Benchmark for Cu2TiTe3 (C2/m)

Volume
- calculated, r2SCAN+rVV10: 23.14 Å³/atom
- calculated, r2SCAN: 23.72 Å³/atom
- calculated, rev-vdW-DF2: 23.22 Å³/atom
- calculated, PBE: 23.95 Å³/atom
- calculated, PBEsol: 22.39 Å³/atom
- measured: 22.98 Å³/atom (diffraction)
- measured: 23.34 Å³/atom (diffraction)